First-principles data

When Cu$_{2}$NiAl (F-43m, No. 216) (under 10 GPa pressure) is calculated with LDA (VWN), the theoretical VBM–CBM gap is 0.00 eV. We ran revPBE on MoTiS$_{3}$Te (P3m1, No. 156) (remark: doubtful) and found that its spin polarization near E$_{F}$ is 35.21 %. We ran DFT (PBE) on a 2D sheet of ZrPtS$_{2}$Se$_{2}$ (uniaxially strained in-plane by +3%, normal to a shortest lattice vector, remaining dimensions unchanged) (remark: doubtful) and found that its direction-averaged hole mass m$_{h}$ (harmonic mean) is 0.363 m0. When ordered ZnIn$_{0.5}$Al$_{1.5}$O$_{4}$ (R-3m, No. 166) (under 8 GPa pressure) is calculated with DFT (r2SCAN), the direction-averaged hole mass m$_{h}$ (harmonic mean) is 1.743 m0. When Ga3BAs4 (R3m) is calculated with GFN1-xTB (tight binding), the cell volume per atom is 21.2 Å3/atom. We ran DFT (PBEsol) on In$_{3}$Cu$_{5}$O$_{4}$ (Pm, No. 6) (under 2 GPa pressure) and found that its density of electronic states g(E) within roughly 0.4 eV on either side of the Fermi level is 0.166 states/eV per atom. When TaMo$_{5}$N$_{6}$ (C2/m, No. 12) (uniaxial [010] strain of -1.2%) is calculated with PET-MAD-S 1.6 (machine-learned potential), the strain energy is 1.556 meV per atom and the uniaxial stress σ (positive in tension) is -3.997 GPa. When MnN2O6 (Pa-3) (+2% uniaxial strain along [111]) is calculated with DFT (PBEsol), the lattice parameter a is 7.665 Å, the ρ$_{calc}$ is 2.640 g/cc, the mean distance to the closest neighbouring atom is 1.361 Å, the shortest N nearest-neighbour distance is 1.259 Å, the longest N–X distance (X = first-shell neighbor) is 1.260 Å and the ⟨ε$_{⊥}$⟩ is -0.591 %. Experiment gives unstrained MnN2O6 (phase not stated) a density of 2.2 g/cm³. Experiment gives unstrained MnN2O6 (Pa-3) a = 7.527 Å (diffraction). When InGaAs2 (P3m1) (-0.75% biaxial strain in the (11-20) plane) is calculated with PET-OMat-S+D3(BJ) (machine-learned potential), the cell volume per atom is 25.6 Å3/atom. We ran DFT (PBEsol) on nickel tungstate (P2/c, No. 13) (-3% equibiaxial strain in (100)) and found that its net spin moment is 0.33 μB/atom. We ran hybrid DFT (HSE06) on a sheet of SbVSe4 (remark: not the ground state) and found that its theoretical VBM–CBM gap is 0.00 eV. We ran DFT (PBE) on NiMgZn$_{2}$ (P4/mmm, No. 123) (at the lattice parameters of NiHgZn$_{2}$) (remark: doubtful) and found that its avg. Fermi velocity v$_{F}$ is 5.639 10⁵ m/s. When ordered RuGe$_{0.5}$Si$_{0.5}$ (P2$_{1}$, No. 4) (+0.5% equibiaxial strain in (001)) is calculated with DFT (PBEsol), the cell volume per atom is 13.6 Å3/atom. We ran rSCAN on CdAl (Pm-3m, No. 221) (remark: doubtful: it includes the strain energy of another functional's geometry) and found that its energy relative to the Fd-3m phase is 43.92 meV per atom. We ran DFT (LDA) on SnMoSe$_{4}$ (P-3m1, No. 164) and found that its density of electronic states g(E) within roughly 0.4 eV on either side of the Fermi level is 0.311 states/eV per atom. We ran DFT (PBEsol) on YGaAl2N4 (#156) (cell parameters taken from InGaAl2N4) and found that its lowest q = 0 optical phonon frequency ν$_{opt}$ (minus sign if imaginary) is 57.53 cm^-1. We ran MACE-MPA-0 (machine-learned potential) on CoAgCu3 (Imm2) (-1% uniaxial strain along [010]) and found that its strain energy is 0.181 meV per atom and its uniaxial stress σ (positive in tension) is -0.425 GPa. We ran DFT (PBEsol) on Ti$_{2}$NbVO$_{8}$ (Pmmm, No. 47) and found that its cell volume per atom is 10.6 Å3/atom. When InB$_{2}$N$_{3}$ (Cmc2$_{1}$, No. 36) (-1.5% equibiaxial strain in (100)) is calculated with DFT (r2SCAN), the cell volume per atom is 8.1 Å3/atom. We ran DFT (LDA) on SnWMoSe$_{6}$ (P3m1, No. 156) and found that its theoretical VBM–CBM gap is 0.00 eV. We ran PBE+U on Cs$_{3}$Ni$_{2}$F$_{7}$ (I4/mmm, No. 139) and found that its lattice parameter a is 4.254 Å and its lattice parameter c is 23.31 Å. We ran DFT (r2SCAN) on Ba$_{2}$Mn$_{3}$As$_{2}$O$_{2}$ (I-4m2, No. 119) (remark: doubtful) and found that its spin polarization near E$_{F}$ is -51.83 %. When Pb$_{4}$SnS$_{3}$Se$_{2}$ (I4mm, No. 107) (+1% strain along the [100] axis, no transverse cell relaxation) is calculated with DFT (PBEsol), the theoretical VBM–CBM gap is 0.00 eV. When AlB$_{5}$N$_{6}$ (R3, No. 146) (under 4 GPa pressure) is calculated with GFN1-xTB (tight binding), the theoretical smallest valence-to-conduction band gap at the same k-point is 5.380 eV.